Computed values

Mg4 O7 Zn3 [No. 166] | rigid-ion Morse (force field) | volume: 9.3 Å³ per atom
WN [P63mc], +4.5% biaxial strain in the (0001) plane | optB88-vdW | density of states within about 0.2 eV of the Fermi level: 0.766 states/eV per atom | mean Fermi velocity: 3.437 10⁵ m/s
In6AlP3Sb4 [R3m] | PET-OMat-S (machine-learned potential) | energy of formation: -0.12 eV per atom
Ge1 O4 Sn1 [No. 31], +1% uniaxial strain parallel to [100] | PBEsol | mean electron mass: 0.18 electron masses
alpha-Sn, +1.6% uniaxial strain parallel to [001] | PBEsol | density: 5.654 g/cm³ | mean distance to the nearest neighbour: 2.830 Å | shortest distance from Sn to its first shell of neighbours: 2.830 Å | longest distance from Sn to its first shell of neighbours: 2.830 Å | mean transverse strain: -0.530 % [experiment: unstrained Sn (grey tin, Fd-3m): density 5.75 g/cm³ (293 K)]
Br1 Cl2 Cs1 Pb1 [No. 123], -1% uniaxial strain parallel to [100] | GW (G0W0 from PBE) | calculated smallest direct gap: 2.640 eV [experiment: unstrained Br1 Cl2 Cs1 Pb1 (alloy, Pnma): band gap 2.88 eV]
WMo3SSe7, sheet | r2SCAN | lattice constant a: 3.302 Å | lattice constant b: 11.43 Å | mean distance to the nearest neighbour: 2.499 Å | height between the outermost atoms: 3.402 Å | shortest distance from Se to its first shell of neighbours: 2.527 Å | longest distance from Se to its first shell of neighbours: 2.545 Å
Sr2RhO4 [I4/mmm] | PBEsol | net moment: 0.14 μB per atom
InGaScAlO6 [Cm] | PBE | mean electron mass: 0.33 electron masses
Pb4SeTe3 [R-3m] | LDA | energy of formation: -0.40 eV per atom
Co7 Ge6 Sc4 [No. 229], +1.6% uniaxial strain parallel to [111] | PBEsol | density of states within about 0.4 eV of the Fermi level: 0.595 states/eV per atom
Cu2I3 [R-3c], at 8 GPa | GFN1-xTB (tight binding) | density of states within about 0.2 eV of the Fermi level: 1.059 states/eV per atom